compound & symmetry & case & measured & functional & remark & result \\
\hline
Fe$_2$CoNi$_2$ & I4mm, no. 107 & - & - & DFT (PBEsol) & - & lattice constant a 2.429 Å; lattice constant c 18.10 Å; density 8.955 g/cm³; mean distance to the nearest neighbour 2.429 Å \\
GeSSe & P3m1, no. 156 & - & - & PBE+D3(BJ) & - & density of states within about 0.2 eV of the Fermi level 0.206 states/eV per atom; shear modulus (Hill average) 20.73 GPa; Young's modulus (Hill average) 52.90 GPa; elastic constant C11 122.0 GPa; elastic constant C12 54.71 GPa; elastic constant C13 13.61 GPa \\
Ga4AlPSb4 & Cm & - & - & PW91 & doubtful: the gap is so narrow that the bands may be crossed or inverted & calculated smallest direct gap 0.039 eV \\
PbSnS$_2$ & P4/mmm, no. 123 & with the lattice vectors of PbSnSe$_2$ & - & PW91 & - & elastic constant C44 21.04 GPa; Poisson's ratio (Hill average) 0.204; longitudinal speed of sound in a polycrystal 3.477 km/s; transverse speed of sound in a polycrystal 2.119 km/s; elastic Debye temperature 227.2 K \\
SeS$_2$ & C2, no. 5 & - & - & r2SCAN+D3(BJ) & doubtful & electron effective mass 1.53 m_e \\
Ca$_2$MnGaF$_9$ & P2$_1$, no. 4 & - & - & PBE+U & - & lattice constant a 5.713 Å; lattice constant b 7.272 Å; lattice constant c 8.709 Å; β of the conventional cell 93.80 ° \\
Bi$_2$ScTiO$_6$ & I4/m, no. 87 & - & - & MACE-MPA-0 (machine-learned potential) & - & formation energy -2.33 eV/atom \\
Lu$_2$O$_3$ & R$\bar{3}$c, no. 167 & with the lattice vectors of In$_2$O$_3$ & unstrained Lu2O3 (Ia-3): band gap = 5.5 eV (optical edge) & DFT (PBEsol) & - & calculated smallest direct gap 4.025 eV \\
Sn$_5$Ge & Cm, no. 8 & ε$_{biax}$ = +3.6% in the (010) plane, all other strains zero & - & DFT (PBEsol) & - & density of states within about 0.4 eV of the Fermi level 0.145 states/eV per atom; energy relative to the unstrained cell 24.35 meV/atom; mean in-plane stress, positive in tension 3.038 GPa \\
Hf$_3$ZrO$_8$ & P1, no. 1 & (001) plane strained biaxially by +1.5% & - & r2SCAN meta-GGA & - & electron effective mass 2.24 m_e \\
Ti$_3$Mo & Fm$\bar{3}$m, no. 225 & - & - & DFT (PBE) & - & volume 16.5 Å³/atom \\
tetragonal ZrO$_2$ & - & ε$_{biax}$ = +2% in the (110) plane, all other strains zero & - & rigid-ion Morse (force field) & doubtful & energy relative to the unstrained cell 20.50 meV/atom; mean in-plane stress, positive in tension 14.23 GPa \\